crystal & symmetry & case & theory & remark & maximum zone-center phonon frequency (no LO-TO splitting) [1/cm] & measured \\
\hline
TaMo$_{2}$Si$_{6}$ & #21 & - & MACE-MPA-0 (machine-learned potential) & without LO-TO splitting & 406 & - \\
In3Ga3SSe5 & Cm & +1.5% biaxial strain in the (001) plane, other dimensions held & SevenNet-0+D3(BJ) (machine-learned potential) & without LO-TO splitting & 280 & - \\
Cs$_{2}$KSc$_{3}$Te$_{6}$ & #12 & - & PBEsol & without LO-TO splitting & 234 & - \\
VS2 & R-3m & -0.8% biaxial strain in the (0001) plane & HSE06+D3(BJ) & without LO-TO splitting & 476 & unstrained VS2 (P-3m1): highest zone-centre phonon 390 cm⁻¹ (powder, 5 K, far-infrared absorption in a CsI pellet) \\
InAl4P5 & I-4 & - & HISS+SOC & without LO-TO splitting & 454 & - \\
CdHg3O4 & Pm & +2% biaxial strain in the (010) plane & HSE06+D3(BJ) & without LO-TO splitting & 604 & - \\
Sn2CGe & P63mc & -3.6% biaxial strain in the (10-10) plane & PBEsol & without LO-TO splitting & 571 & - \\
AgCu2Cl4 & I-4 & - & r2SCAN & without LO-TO splitting & 272 & - \\